Computed values

CdGeP2 (cadmium germanium phosphide) (P-4m2) by PET-OMat-S (machine-learned potential) => mean atomic volume 23.3 Å³/atom [experiment: CdGeP2 (I-42d): volume = 22.15 Å³/atom (diffraction)]
PtS2Cl2 (C2/m) by HSE06+D3(BJ) => mean atomic volume 20.0 Å³/atom